Computed values

Compound; Space group; Case; measured; Method; Result
VSi2; Fddd; -1% biaxial strain in the (100) plane; unstrained VSi2 (P6422): volume 12.82 Å³/atom (diffraction); AM05; volume per atom 12.2 Å3/atom
Ba2AuIn3; Cm; -; -; MS0; volume per atom 30.5 Å3/atom
orthorhombic zinc silicate (Zn2SiO4); Imma; -; Zn2SiO4 (willemite, R-3): formation enthalpy -391.9 kcal/mol (298 K); PBEsol; E_f -1.99 eV atom⁻¹
Eu3Mg2Cu2P4; P-3m1; -; -; HSE06; E_f -1.03 eV atom⁻¹